First-principles data

With rev-vdW-DF2, we obtain for MgAl2S4 (magnesium thioaluminate) (space group No. 166) a cell volume per atom of 20.6 Å³ per atom. Experimentally, MgAl2S4 (Pnma) has a volume of 19.10 Å³/atom (diffraction).

Calculations on Sr4ZnCdBi4 (space group Cm) with HISS yield a cell volume per atom of 34.9 Å³ per atom.

Calculations on Li7TaO6 (space group R3) with optB88-vdW yield a cell volume per atom of 9.4 Å³ per atom.

Calculations on Hf3N (space group P6322) with PET-OMat-S (machine-learned potential) yield a cell volume per atom of 17.4 Å³ per atom.

Calculations on VNaK2O8 (space group No. 121) with PBEsol yield a cell volume per atom of 13.2 Å³ per atom.

With PBEsol, we obtain for Al2PtHf6 (space group No. 189) (-2% biaxial strain in the (11-20) plane) a cell volume per atom of 19.2 Å³ per atom.

Calculations on Ca2FeO2F2 (space group I4/mmm) with PBEsol (remark: doubtful) yield a cell volume per atom of 12.2 Å³ per atom.

With HSE06, we obtain for InCu5Te (space group No. 123) a cell volume per atom of 16.3 Å³ per atom.

Calculations on ordered Mg0.25Cd0.75Te (space group No. 38) with PBEsol yield a cell volume per atom of 34.0 Å³ per atom.

With r2SCAN, we obtain for Zn4Sn2SeTe5 (space group No. 156) a cell volume per atom of 25.4 Å³ per atom.

With SevenNet-l3i5 (machine-learned potential), we obtain for Hg5Se2Te3 (space group R3m) (-0.75% uniaxial strain along [1-100]) a cell volume per atom of 34.4 Å³ per atom.

Calculations on NiTaB (space group No. 63) with r2SCAN+rVV10 yield a cell volume per atom of 10.9 Å³ per atom.

Calculations on InB3Sb2As2 (space group No. 38) with PBEsol yield a cell volume per atom of 19.0 Å³ per atom.

Calculations on MoTi3Ge2 (space group No. 123) with PET-MAD-S 1.6 (machine-learned potential) yield a cell volume per atom of 15.7 Å³ per atom.

With r2SCAN+D3(BJ)-ATM, we obtain for anti-CdI2-type dititanium oxide (-2% uniaxial strain along [1-100]) a cell volume per atom of 11.9 Å³ per atom.

With EAM (force field), we obtain for D03 triiron aluminide a cell volume per atom of 12.5 Å³ per atom.

With r2SCAN, we obtain for Y2InSc2N5 (space group No. 107) a cell volume per atom of 13.0 Å³ per atom.

With r2SCAN+rVV10, we obtain for kesterite Cu2ZnGeS4 (space group I-4) (+1% biaxial strain in the (100) plane) a cell volume per atom of 18.4 Å³ per atom.

With PBEsol, we obtain for NbTiC (space group No. 160) a cell volume per atom of 13.3 Å³ per atom.

Calculations on TlLi2AsSe4 (space group No. 121) with MACE-MPA-0 (machine-learned potential) yield a cell volume per atom of 26.8 Å³ per atom.

With HSE06, we obtain for Ga2TiMg (space group No. 123) (+1.6% uniaxial strain along [001]) a cell volume per atom of 16.3 Å³ per atom.

Calculations on Ca2S3O3 (space group No. 5) with r2SCAN yield a cell volume per atom of 17.4 Å³ per atom.

With HSE06, we obtain for Hf2PbC (hafnium lead carbide) (space group No. 194) a cell volume per atom of 17.9 Å³ per atom.

Calculations on AgCoNb (space group No. 194) with MACE-MPA-0 (machine-learned potential) yield a cell volume per atom of 15.3 Å³ per atom.

Calculations on LaTi2Ge4 (space group I4/mmm) with LDA yield a cell volume per atom of 17.7 Å³ per atom.

Calculations on In3Se (space group No. 166) with PBEsol yield a cell volume per atom of 25.9 Å³ per atom.

With r2SCAN, we obtain for GaHf2N (space group No. 160) (at 7.5 GPa) a cell volume per atom of 14.8 Å³ per atom.

Calculations on Zn2TaSb (space group No. 119) with r2SCAN yield a cell volume per atom of 16.9 Å³ per atom.

With r2SCAN, we obtain for Cr2SiMoC4 (space group No. 156) a cell volume per atom of 11.4 Å³ per atom.

With r2SCAN+D3(BJ), we obtain for VB2F8 (space group No. 12) a cell volume per atom of 11.8 Å³ per atom.

With PBEsol, we obtain for Al3N2As (space group P3m1) a cell volume per atom of 13.6 Å³ per atom.

Calculations on MoTi2 (space group No. 12) with vdW-DF-cx yield a cell volume per atom of 15.9 Å³ per atom.